Computed values

Q: What does mBJ give for HfZr3O8 (Amm2)?
A: The calculated smallest direct gap is 5.171 eV.

Experimentally, SiO2 (P42/mnm) has an optical gap of 8.75 eV (single crystal, 290 K, optical absorption threshold).
Task: estimate the optB88-vdW result for silica (SiO2) (I4/mcm).
Answer: calculated smallest direct gap 4.908 eV

Q: What does HSE06 hybrid DFT give for ordered Hf0.5Ti0.5O2 (I41md) (ε_biax = +2.25% in the (001) plane)?
A: The calculated smallest direct gap is 4.057 eV.

Q: What does HSE06@PBE give for HfSn3O8 (P-42m) (at p = 2 GPa)?
A: The calculated smallest direct gap is 3.457 eV.

Task: estimate the HSE06@PBE result for SiGe (Cm).
Answer: calculated smallest direct gap 1.285 eV

Task: estimate the HSE06+D3(BJ) result for LaKO2 (R-3m) (at p = 10 GPa).
Answer: calculated smallest direct gap 3.063 eV

Q: What does r2SCAN meta-GGA give for Y2SiGeO7 (Cm) (uniaxial strain ε = -3% along [010])?
A: The calculated smallest direct gap is 5.132 eV.

Task: estimate the GGA-PBE result for Hg2ZnTe3 (C2) ((001) plane strained biaxially by +2%, remaining dimensions unchanged).
Answer: calculated smallest direct gap 0.873 eV

Q: What does GGA-PBE give for sodium lanthanum sulfide (NaLaS2) (I41/amd) (Fdd2 before geometry optimization)?
A: The calculated smallest direct gap is 2.472 eV.

Q: What does PBE+SOC give for Na2H2SbCl (Pm) (at 2 GPa)?
A: The calculated smallest direct gap is 0.914 eV.

Experiment gives unstrained RbI (NaCl structure, Fm-3m) a band gap of 6.15 eV.
Q: What does RPBE give for CsCl-type rubidium iodide (Pm-3m) (ε_biax = -1% in the (001) plane)?
A: The calculated smallest direct gap is 3.583 eV.

In experiments on unstrained MgO (Fm-3m), the band gap is 7.67 eV (ground-state structure, not zinc-blende; at Γ).
Task: estimate the GGA-PBE result for wurtzite magnesium oxide ((10-10) plane strained biaxially by +2%, remaining dimensions unchanged).
Answer: calculated smallest direct gap 3.236 eV

In experiments on unstrained Se (P3221), the smallest direct gap is 1.95 eV (at an unstated temperature).
Task: estimate the PBE+D3(BJ) result for Se (P3121) (-2.4% biaxial strain in the (0001) plane).
Answer: calculated smallest direct gap 0.250 eV

Task: estimate the HSE06@PBE result for As2STe2 (R3m).
Answer: calculated smallest direct gap 0.504 eV

In the lab, KTaO3 (Pm-3m) shows a smallest direct gap of 4.15 eV (295 K, spectroscopic ellipsometry).
Q: What does HSE06@PBE give for potassium tantalate (KTaO3) (Pnma)?
A: The calculated smallest direct gap is 3.515 eV.

Q: What does HSE06@PBE give for Li5PH2 (P4/mmm)?
A: The calculated smallest direct gap is 1.290 eV.

Task: estimate the optB88-vdW result for W2MoS3Se3 (Cm).
Answer: calculated smallest direct gap 1.545 eV

Task: estimate the HSE06 hybrid DFT result for Sr2TiSnO6 (P4/mmm) (same cell size and shape as Ba2TiSnO6).
Answer: calculated smallest direct gap 3.648 eV

Task: estimate the GLLB-SC result for ordered Sn0.75Ge0.25O2 (Immm).
Answer: calculated smallest direct gap 2.533 eV

Task: estimate the GW (G0W0@PBE) result for MoAsBr (R3m) (at 0.5 GPa).
Answer: calculated smallest direct gap 1.163 eV

Q: What does GGA-PBEsol give for ordered W0.75Mo0.25O3 (I4mm) ((001) plane strained biaxially by +1%, remaining dimensions unchanged)?
A: The calculated smallest direct gap is 0.327 eV.

Q: What does HSE06 hybrid DFT give for ordered Sr0.5Ca0.5TiO3 (I-42m) (ε_biax = -4.5% in the (001) plane)?
A: The calculated smallest direct gap is 3.902 eV.

In the lab, unstrained AlAs (F-43m) shows a smallest direct gap of 3.02 eV.
Q: What does GW (G0W0@LDA) give for aluminum arsenide (AlAs) ((110) plane strained biaxially by -4.5%, remaining dimensions unchanged)?
A: The calculated smallest direct gap is 3.050 eV.

Q: What does DFT-LDA give for ScSb3SeTe5 (Pm)?
A: The calculated smallest direct gap is 0.412 eV.